Computed values

ZnSiN₂ (P2₁/c), -1.5% biaxial strain in the (001) plane, other dimensions held
functional: PBE+U
me*: 0.33 m_e

PbS, sheet, on the lattice of SnS
functional: PBEsol
IP: 4.15 eV

NiCu2 (Fm-3m)
functional: TPSS
mean atomic volume: 13.2 Å³ per atom

HfVTi₂Si₄ (Pmm2)
functional: TPSS
remark: doubtful: it includes the strain energy of another functional's geometry
enthalpy of formation: -0.49 eV atom⁻¹

BaAl₄ (I4/mmm)
functional: PBEsol
remark: without LO-TO splitting
highest phonon wavenumber at q = 0 (without LO–TO splitting): 340 cm^-1

Mo3W5N8 (C2/m), +2.4% uniaxial strain along [001]
functional: PBE
lattice parameter a: 9.838 Å
unit cell dimension b: 5.678 Å
lattice constant c: 5.905 Å
crystal density: 13.28 g/cc
mean NN distance: 2.199 Å
shortest bond length from N to its first coordination sphere: 2.193 Å

CsRb₃I₂Br₂ (I4/mmm)
functional: SevenNet-0 (machine-learned potential)
enthalpy of formation: -1.74 eV atom⁻¹

CuZr (R3̄m)
functional: LDA
remark: doubtful: it includes the strain energy of another functional's geometry
enthalpy of formation: 0.20 eV atom⁻¹

NbWCN (Pmma)
functional: PBEsol
mean atomic volume: 10.3 Å³ per atom

La₃Al₃N₂O₆ (Cm), +1.2% uniaxial strain along [001]
functional: PBEsol
lattice parameter a: 12.17 Å
unit cell dimension b: 5.832 Å
lattice constant c: 7.243 Å
crystal density: 4.923 g/cc
mean NN distance: 1.917 Å
shortest bond length from Al to its first coordination sphere: 1.687 Å

VTaGe2 (Pmm2)
functional: PBEsol
enthalpy of formation: -0.21 eV atom⁻¹

Zr₃Sn₃N₈ (Imm2)
functional: PET-MAD-S 1.6 (machine-learned potential)
GH: 94.22 GPa
E_Hill: 244.3 GPa

In₃PAsSb (Cm), -1.5% uniaxial strain along [100]
functional: SevenNet-0 (machine-learned potential)
mean atomic volume: 30.4 Å³ per atom

Al5P2As3 (I-4m2), -2% uniaxial strain along [100]
functional: PBEsol
lowest q = 0 optical phonon frequency ν_opt (minus sign if imaginary): 72.50 cm^-1
orientationally averaged electronic relative permittivity εr,∞: 9.020
long-wavelength refractive index n∞ averaged over polarisation directions: 3.003

Pd₂Se₃S (P2₁), -1% biaxial strain in the (001) plane
functional: rev-vdW-DF2
lattice parameter a: 5.721 Å
unit cell dimension b: 5.816 Å
lattice constant c: 7.589 Å
crystal density: 6.337 g/cc
mean NN distance: 2.351 Å
shortest bond length from Pd to its first coordination sphere: 2.357 Å

Ge₂NCl, two-dimensional structure
functional: PBE
remark: doubtful; without LO-TO splitting
highest phonon wavenumber at q = 0 (without LO–TO splitting): 647 cm^-1

ZrPb₂O₆ (C222), at 1.5 GPa
functional: r2SCAN+SOC
mean atomic volume: 24.8 Å³ per atom

Y₂TiCoO₆ (Fm3̄m)
functional: SevenNet-l3i5 (machine-learned potential)
mean atomic volume: 11.1 Å³ per atom

WO₂ (P6₃/mmc)
functional: rVV10
me*: 0.59 m_e

WGeSi (I4mm)
functional: revPBE
enthalpy of formation: -0.07 eV atom⁻¹

β-Mg₃As₂, -2% biaxial strain in the (10-10) plane
functional: PBEsol
lattice constant c: 6.544 Å
crystal density: 3.598 g/cc
mean NN distance: 2.643 Å
shortest bond length from Mg to its first coordination sphere: 2.597 Å
maximum first-shell Mg–neighbour separation r_max: 2.967 Å
strain perpendicular to the (101̄0) plane: 1.903 %
observed: unstrained Mg3As2 (La2O3 type, P-3m1): a = 4.264, c = 6.738 Å; unstrained Mg3As2 (phase not stated): density = 3.148 g/cm³ (298 K, cubic)

In (Im3̄m)
functional: r2SCAN
mean atomic volume: 26.6 Å³ per atom
observed: In (I4/mmm): volume = 26.02 Å³/atom (diffraction)

CuGaBr₄, two-dimensional structure
functional: PBE
IP: 5.18 eV

Sm₃Ru₄Fe₄B₆ (Fmmm)
functional: PBE
enthalpy of formation: -0.38 eV atom⁻¹